Q: What does r2SCAN meta-GGA give for Zn$_{2}$PtO$_{4}$ (Imma, orthorhombic)?
A: The enthalpy of formation is -1.22 eV per atom.

Q: What does r2SCAN+rVV10 give for As2Te3 (R3c)?
A: The enthalpy of formation is 0.06 eV per atom.
In the lab, As2Te3 (C2/m) shows a formation enthalpy of -0.0788 eV/atom.

Task: estimate the r2SCAN meta-GGA result for Tl$_{4}$O(CO$_{3}$) (Cm, monoclinic).
Answer: enthalpy of formation -0.99 eV per atom

Task: estimate the r2SCAN meta-GGA result for Nb$_{5}$N$_{4}$ (P31m, trigonal).
Answer: enthalpy of formation -1.18 eV per atom

Q: What does r2SCANh give for ilmenite AgSbO3 (R-3)?
A: The enthalpy of formation is -1.14 eV per atom.

Task: estimate the r2SCAN meta-GGA result for BaSrHfFePN2H (Pmmn).
Answer: enthalpy of formation -1.06 eV per atom

Q: What does DFT (PBEsol) give for ZrTaCo2 (P21/m)?
A: The enthalpy of formation is -0.31 eV per atom.

Q: What does r2SCAN+U+rVV10 give for ZnSbF$_{6}$ (P$\bar{1}$, triclinic) (spin polarisation off)?
A: The enthalpy of formation is -2.50 eV per atom.

Task: estimate the r2SCAN meta-GGA result for TiSi (Pnma, orthorhombic) (spin polarisation off).
Answer: enthalpy of formation -0.64 eV per atom
In the lab, TiSi (orthorhombic, Pnma) shows a formation enthalpy of -39.2 kcal/mol.

Q: What does r2SCAN+rVV10 give for NbRuWTe6 (P21)?
A: The enthalpy of formation is -0.33 eV per atom.

Task: estimate the r2SCAN meta-GGA result for CoPd$_{3}$Ge$_{2}$ (P$\bar{6}$2m, hexagonal).
Answer: enthalpy of formation -0.35 eV per atom

Q: What does r2SCAN+rVV10 give for MnNi$_{2}$Bi (P$\bar{3}$m1, trigonal)?
A: The enthalpy of formation is -0.14 eV per atom.

Q: What does r2SCAN meta-GGA give for Cd$_{2}$Sc$_{2}$O$_{5}$ (Cm, monoclinic)?
A: The enthalpy of formation is -2.66 eV per atom.

Q: What does r2SCAN meta-GGA give for Y$_{2}$Re$_{2}$O$_{7}$ (Fd$\bar{3}$m, cubic)?
A: The enthalpy of formation is -2.63 eV per atom.

Task: estimate the HSE06 hybrid DFT result for Ra$_{2}$ZrO$_{4}$ (P2$_{1}$/c, monoclinic).
Answer: enthalpy of formation -2.95 eV per atom

Task: estimate the r2SCAN meta-GGA result for Mo$_{4}$B (P$\bar{4}$m2, tetragonal).
Answer: enthalpy of formation -0.21 eV per atom

Q: What does r2SCAN+U give for Al$_{2}$VO$_{4}$ (Pbcm, orthorhombic)?
A: The enthalpy of formation is -3.01 eV per atom.

Task: estimate the r2SCAN meta-GGA result for Ag$_{3}$Ni$_{2}$O$_{6}$ (C2/m, monoclinic).
Answer: enthalpy of formation -0.49 eV per atom

Q: What does r2SCAN meta-GGA give for Sr$_{3}$RuSb$_{3}$ (C2/m, monoclinic)?
A: The enthalpy of formation is -0.85 eV per atom.

Task: estimate the r2SCAN+rVV10 result for GeS$_{2}$ (I$\bar{4}$2d, tetragonal).
Answer: enthalpy of formation -0.36 eV per atom
Experimentally, GeS2 (phase not stated) has a formation enthalpy of -125.4 kJ/mol (298 K).

Q: What does r2SCAN+U give for Ni$_{2}$CrO$_{5}$ (I4$_{1}$/amd, tetragonal)?
A: The enthalpy of formation is -1.41 eV per atom.

Task: estimate the r2SCAN meta-GGA result for Sr$_{4}$TaV$_{3}$O$_{12}$ (Im$\bar{3}$m, cubic).
Answer: enthalpy of formation -3.12 eV per atom

Q: What does r2SCAN meta-GGA give for Sr4Sn5W2O12 (P1) (no spin)?
A: The enthalpy of formation is -2.16 eV per atom.

Q: What does r2SCAN0 give for NaNdF$_{4}$ (P3, trigonal)?
A: The enthalpy of formation is -4.09 eV per atom.
When NaNdF4 (alloy, P-6) is measured, the formation enthalpy is -3.964 eV/atom (298 K, oxide melt solution calorimetry).

Q: What does r2SCAN+U give for TmVO$_{3}$ (Pnma, orthorhombic)?
A: The enthalpy of formation is -3.34 eV per atom.

Q: What does r2SCAN meta-GGA give for CoRu$_{3}$ (P$\bar{6}$m2, hexagonal)?
A: The enthalpy of formation is 0.07 eV per atom.

Q: What does r2SCAN meta-GGA give for SeBr2 (P42/mnm)?
A: The enthalpy of formation is 0.00 eV per atom.

Task: estimate the r2SCAN+rVV10 result for CoMn2S3 (P-4m2).
Answer: enthalpy of formation -0.89 eV per atom

Q: What does r2SCAN meta-GGA give for CoTi$_{2}$WN$_{5}$ (Cmc2$_{1}$, orthorhombic)?
A: The enthalpy of formation is -0.79 eV per atom.

Task: estimate the r2SCAN meta-GGA result for LaCu$_{5}$Si (P$\bar{1}$, triclinic).
Answer: enthalpy of formation -0.27 eV per atom

Task: estimate the r2SCAN meta-GGA result for rock-salt MgSe (Fm$\bar{3}$m, cubic) (spin polarisation off).
Answer: enthalpy of formation -1.46 eV per atom
Measurements on MgSe (NaCl type (B1), Fm-3m) find a formation enthalpy of -272 kJ/mol (298 K).

Q: What does r2SCAN meta-GGA give for La$_{6}$Co$_{5}$GeC$_{5}$ (Pmmm, orthorhombic)?
A: The enthalpy of formation is -0.27 eV per atom.